Computed values

Compound, Symmetry, Method, Volume [Å³ per atom], measured
tungsten mononitride, I41md, DFT-PBEsol, 10.0, WN (P-6m2): volume 10.23 Å³/atom (diffraction)